Compound & Space group & System & experiment & Theory & Remark & Result \\
\hline
WTaNbAl9 & Fmm2, orthorhombic & - & - & GAM & - & volume 15 Å³ per atom \\
Sc2Nb2SnGe & Imma, orthorhombic & - & - & r²SCAN & - & mean distance from Sn to its 9 nearest neighbours 2.900 Å \\
Al4CO4 & Cmc2_1, orthorhombic & under biaxial strain of +1% in the (001) plane, other dimensions fixed & unstrained Al4CO4 (orthorhombic): refractive index = 2.01 (at 589 nm, greatest principal value) & r2SCAN+D3(BJ)-ATM & - & lowest optical phonon at the zone centre (negative if imaginary) 160.4 cm⁻¹; mean electronic relative permittivity 3.152; long-wavelength refractive index (mean over directions) 1.775 \\
Se4O9 & R-3 & - & - & rVV10 & without LO-TO splitting & highest zone-center phonon frequency 733 cm⁻¹ \\
MgZnHg2S4 & Cm & - & - & r²SCAN & - & hole mass (harmonic mean over directions) 0.321 m_e; shear modulus (Hill average) 19.13 GPa; Young's modulus (Hill average) 52.07 GPa; Poisson's ratio (Hill average) 0.361; longitudinal speed of sound in a polycrystal 4.005 km/s \\
Pb3Sn2SeTe4 & R3m & - & - & HSE06 & doubtful & mean electron effective mass 0.13 electron masses \\
V5Mo2 & R-3m, rhombohedral & - & - & GGA-PBEsol & - & elastic constant C44 66.78 GPa; Poisson's ratio (Hill average) 0.396; longitudinal speed of sound in a polycrystal 6.036 km/s; transverse speed of sound in a polycrystal 2.502 km/s; elastic Debye temperature 353.4 K \\
NiAuBi3 & P2_1/m, monoclinic & strained +4.5% in shear between [010] and [001] & - & r²SCAN & - & lowest optical phonon at the zone centre (negative if imaginary) 25.49 cm⁻¹ \\
Ta2O5 & Cmmm, orthorhombic & at a pressure of 6 GPa & Ta2O5 (Pmmm) at ambient pressure: volume = 12.73 Å³/atom (diffraction) & r²SCAN & - & volume 13 Å³ per atom \\
Sc4ZrCu & P4/mmm, tetragonal & - & - & HSE06 & doubtful: it includes the strain energy of another functional's geometry & formation energy -0.1 eV per atom \\
Mo2GeSi3 & P4/mmm & - & - & r²SCAN & - & resistivity at 300 K 18 μΩ cm \\
ZrCoAs & F-43m & +2.4% biaxial strain in the (001) plane, other dimensions held & - & GGA-PBEsol & - & energy relative to the unstrained cell 21.25 meV/atom; mean in-plane stress, positive in tension 8.460 GPa \\